Compound	Space group	measured	Method	V/N [Å³ per atom]
rhombohedral ErBO3	R-3c	ErBO3 (C2/c): volume = 10.79 Å³/atom (293 K, diffraction)	r2SCAN meta-GGA	11.5
monoclinic Ba2Al6SnTe12	C2	-	r2SCAN meta-GGA	35.2
Nb4WBe2Si	I4/mcm	-	r2SCAN meta-GGA	14.7
tetragonal LiSiC2	I41/amd	-	r2SCAN meta-GGA	16.1
tetragonal Be2ZnAs2	P-421m	-	r2SCANh	15.7
orthorhombic GeRe2O6	Pbcn	-	r2SCAN meta-GGA	10.1
BiAlSe2	R-3m	-	r2SCAN+rVV10	24.8
monoclinic (NO)2(B2F7)(BF4)	C2	-	r2SCAN+rVV10	13.0